Compound  Symmetry  Case  measured  Method  Result
Sc2Bi  P63/mmc, No. 194  treated as non-magnetic  -  r²SCAN  volume 23.6 Å3/atom
Li5Cu2O4(O2)4  P2/m, No. 10  -  -  GGA-PBE  volume 10.5 Å3/atom
PbHfO3  Pnma, No. 62  -  PbHfO3 (Pbam): volume = 14.12 Å³/atom (diffraction)  r2SCAN+rVV10  volume 14.6 Å3/atom
KBaHgBi  P4/nmm, No. 129  -  -  HSE  computed band gap Eg 1.00 eV
Ba3FeIrO7  I4mm  -  -  r2SCAN+U  volume 14.7 Å3/atom
Ce2In4GaBi  I4/mmm, No. 139  -  -  r²SCAN  computed band gap Eg 0.00 eV
MnOF2  P4/mbm, No. 127  -  -  r2SCAN+U  net magnetization 0.75 Bohr magnetons per atom
K4IrO5  P-1  -  -  r²SCAN  computed band gap Eg 1.09 eV
Cu2GeSe3  Cc, No. 9  -  -  GGA-PBE  net magnetization 0.00 Bohr magnetons per atom
LaCuCdAs2  P3m1, No. 156  -  -  r²SCAN  net magnetization 0.00 Bohr magnetons per atom
Rh4Be5  P-31m, No. 162  -  -  r²SCAN  volume 10.4 Å3/atom
Cs2NaCo(CN)6  Fm-3m, No. 225  -  -  r2SCAN+rVV10  D_calc 2.67 g/cm^3; E_compound − E_competing phases 57 meV atom⁻¹; cohesive energy 5.41 eV/atom
WSeICl2  Immm, No. 71  -  -  HSE  computed band gap Eg 1.84 eV
Pb2(BF4)F3  Fdd2, No. 43  -  -  GGA-PBE  computed band gap Eg 5.29 eV
TlNiCoSe2  I-4m2, No. 119  double counting: fixed, kelvin: 600  -  PBEsol+DMFT at 600 K with a fixed double counting, paramagnetic  DMFT-calculated electronic gap of the paramagnet 0.0 eV; correlation-induced mass enhancement calculated with DMFT 2.2; DMFT electronic specific heat coefficient per formula unit 31.3 mJ/(mol K²); largest PM-state long-lived site magnetic moment along one axis calculated with DMFT 1.2 μB; maximum DMFT instantaneous local moment √⟨m_z²⟩ 1.75 μB
Co2ZnGa  I4/mmm  -  -  r²SCAN  volume 11.7 Å3/atom